Mn5SiP3 (space group C2/c); DFT (PBE); largest local spin magnetic moment μ_spin 2.310 μ_B
CsLiZnF4 (space group P4/mmm), at 8 GPa; DFT (PBE); calculated minimum direct energy gap 5.522 eV
Co3Cu3Al2 (space group R-3m); DFT (PBE); D(E) averaged from about 0.2 eV below to about 0.2 eV above EF 0.779 states/eV per atom; degree of spin polarisation around EF -41.56 %; largest local spin magnetic moment μ_spin 1.243 μ_B
AgCuO (space group Cmcm); PBE0; calculated minimum direct energy gap 3.298 eV
Sr2ZrTiO6 (space group Pmm2), at 6 GPa; DFT (PBEsol); a-axis length 3.970 angstrom; lattice parameter b 7.883 angstrom; unit-cell parameter c 4.045 angstrom; crystal density 5.383 g/cm3; average nearest-neighbor distance ⟨dNN⟩ 2.071 angstrom
Al3PAsSb (space group P3m1); DFT (PBEsol); heat of formation -0.31 eV atom⁻¹
YGaAl2N4 (space group P-42m); PET-OMat-S (machine-learned potential); cell volume per atom 12.7 Å³ per atom
FeCo3S8 (space group R-3), +2% biaxial strain in the (0001) plane; DFT-LDA; net magnetization 0.24 μB/atom
HfWO4 (space group P4/mmm); MACE-MPA-0 (machine-learned potential); B0 276 GPa
In2Hf2O7 (space group C2/m); PET-OMat-S (machine-learned potential); cell volume per atom 15.5 Å³ per atom
chromium trichloride, 2D form, on the lattice of CrBr3; RPBE; calculated VBM–CBM gap 1.36 eV
Nb8Ni2GaSi (space group P422); PET-OMat-S (machine-learned potential); wavenumber of the lowest-lying optical phonon at the Brillouin zone centre (negative if imaginary) 105.0 1/cm
La7Ni3 (space group P63mc); optB86b-vdW; D(E) averaged from about 0.4 eV below to about 0.4 eV above EF 1.186 states/eV per atom
VPtNi2Si4 (space group Pm); revTPSS; D(E) averaged from about 0.2 eV below to about 0.2 eV above EF 0.482 states/eV per atom; degree of spin polarisation around EF -0.19 %; largest local spin magnetic moment μ_spin 0.792 μ_B
potassium tetrafluoroscandate (space group I-4m2); PET-MAD-S 1.6 (machine-learned potential); cell volume per atom 16.1 Å³ per atom; vs lab value: KScF4 (C2/m): volume = 16.71 Å³/atom (293 K, diffraction)
Zr3Ge3N8 (space group R3), -2% biaxial strain in the (0001) plane; r2SCAN meta-GGA; a-axis length 9.313 angstrom; unit-cell parameter c 6.939 angstrom; crystal density 5.770 g/cm3; average nearest-neighbor distance ⟨dNN⟩ 1.889 angstrom; smallest first-neighbour distance of zirconium 2.009 angstrom; maximum distance from Zr to its first-shell neighbors 2.219 angstrom
rock-salt HfC (space group Fm-3m), -1.5% biaxial strain in the (110) plane; DFT (PBE) (remark: without LO-TO splitting); maximum zone-center phonon frequency (no LO-TO splitting) 479 1/cm
AuCoIn (space group P63/mmc); DFT (PBE); D(E) averaged from about 0.2 eV below to about 0.2 eV above EF 0.962 states/eV per atom; degree of spin polarisation around EF -49.49 %; largest local spin magnetic moment μ_spin 0.799 μ_B
Ta2NbSi6 (space group C222); DFT (PBEsol); D(E) averaged from about 0.2 eV below to about 0.2 eV above EF 0.374 states/eV per atom
WMoTe4, 2D form, -2% biaxial strain in its plane; SevenNet-l3i5 (machine-learned potential); wavenumber of the lowest-lying optical phonon at the Brillouin zone centre (negative if imaginary) 49.51 1/cm
In6GaSbAs6 (space group R3m), at 1.5 GPa; r2SCAN meta-GGA; ΔV/V -2.455 %
MgZnSe2 (space group P3m1); DFT (PBE); electron effective mass 0.13 m_e
ZrSnS4 (space group P2/m), -1% uniaxial strain along [001]; PBE+D3(BJ); wavenumber of the lowest-lying optical phonon at the Brillouin zone centre (negative if imaginary) 41.21 1/cm
In4TeSe2S (space group R3m); PBE+D3(BJ); cell volume per atom 29.8 Å³ per atom
TiNiCu (space group I4mm), +1% uniaxial strain along [110]; DFT-LDA; D(E) averaged from about 0.2 eV below to about 0.2 eV above EF 0.480 states/eV per atom; mean carrier speed at the Fermi energy 3.529 10⁵ m/s; strain energy per atom 1.076 meV per atom; uniaxial tensile stress (negative in compression) 3.010 GPa
Mo7Ag (space group C2/m), +2% biaxial strain in the (001) plane; WC; D(E) averaged from about 0.2 eV below to about 0.2 eV above EF 0.696 states/eV per atom
HZO (space group Pc), -0.5% biaxial strain in the (001) plane; GLLB-SC; electron effective mass 2.35 m_e
HfZr (space group P-6m2), at 1.5 GPa; DFT (PBE) (remark: without LO-TO splitting); maximum zone-center phonon frequency (no LO-TO splitting) 132 1/cm
ZrSn3S8 (space group R-3m); DFT (PBE) (remark: without LO-TO splitting); maximum zone-center phonon frequency (no LO-TO splitting) 316 1/cm
ScInS2Te (space group Imm2); HSE06 hybrid DFT; calculated VBM–CBM gap 2.43 eV
MgZnO2 (space group Ima2), +1.5% uniaxial strain along [010]; vdW-DF-C09; cell volume per atom 12.1 Å³ per atom
NbOsO4 (space group Cmmm); DFT (PBEsol); D(E) averaged from about 0.2 eV below to about 0.2 eV above EF 0.549 states/eV per atom